DFT results

Crystal  Space group  Case  measured  Method  Cell volume per atom [Å³/atom]
Bi5 O12 Ti2  C2/m, No. 12  -  -  BEEF-vdW  15
Br3 H4 N1 Sn1  R3, No. 146  -  -  sX-LDA  21
Cd1 Ir2 Sn2  P-3m1, No. 164  under biaxial strain of +2% in the (0001) plane  -  HISS  19
ordered Hf0.5Ti0.5N  P-3m1, No. 164  -  -  LAK  11
Ru  Im-3m  -  Ru (P63/mmc): volume 13.57 Å³/atom (diffraction)  GFN1-xTB (tight binding)  15
Ag1 C2 K1  P4/mmm, No. 123  under biaxial strain of -0.75% in the (110) plane  -  HISS  24
Au1 C1 Ir1 Y2  P4/mmm, No. 123  -  -  DFT (r2SCAN)  19
Ca3 O1 Si1  Imma, No. 74  -  Ca3 O1 Si1 (Pnma): volume 20.98 Å³/atom (diffraction)  PET-MAD-S 1.6 (machine-learned potential)  21
Se1 Te2 Zn3  Pmm2, No. 25  -  -  rev-vdW-DF2  27
As1 Ba1 I1 Sr1  R3m, No. 160  under biaxial strain of -1.6% in the (11-20) plane  -  hybrid DFT (HSE06)  38
VCrNi10  C2/m  -  -  PET-OMat-S (machine-learned potential)  11
Al2 Au1 Ba1 Ge1  I4mm, No. 107  -  -  DFT (r2SCAN)  22
ordered PbSnS1.5Se0.5  R-3m, No. 166  under uniaxial strain of -1.5% in the [0001] direction  -  DFT (r2SCAN)  26
gurimite (Ba3V2O8)  -  12 GPa  Ba3V2O8 (R-3m) at ambient pressure: volume 15.88 Å³/atom (diffraction)  DFT-PBEsol  14
Ru2 Si1 W1  P4/mmm, No. 123  -  -  DFT-PBEsol  13
MoAl  Cm  -  -  DFT-PBEsol  15
stannite Cu2ZnGeS4  -  under biaxial strain of -1.5% in the (001) plane  -  DFT (LDA)  17
Au1 Ni1 Sn1  I4/mmm, No. 139  under uniaxial strain of +0.75% in the [100] direction  -  SevenNet-0 (machine-learned potential)  18
Au5 V1  P2/m, No. 10  under biaxial strain of +1.5% in the (001) plane  -  DFT (r2SCAN)  17
B4 Mo1 Nb1 Ti2  Amm2, No. 38  -  -  hybrid DFT (HSE06)  10
Ba2SrAu3O6  C2/m  -  -  hybrid DFT (HSE06)  22
Cs1 O3 Rb1 Sn2  R-3m, No. 166  under biaxial strain of -2.4% in the (10-10) plane  -  hybrid DFT (HSE06)  24
ZrZnIn  P63/mmc  -  -  hybrid DFT (HSE06)  20
Hf3 Pd2 Si4 Ta1  Cm, No. 8  -  -  hybrid DFT (HSE06)  16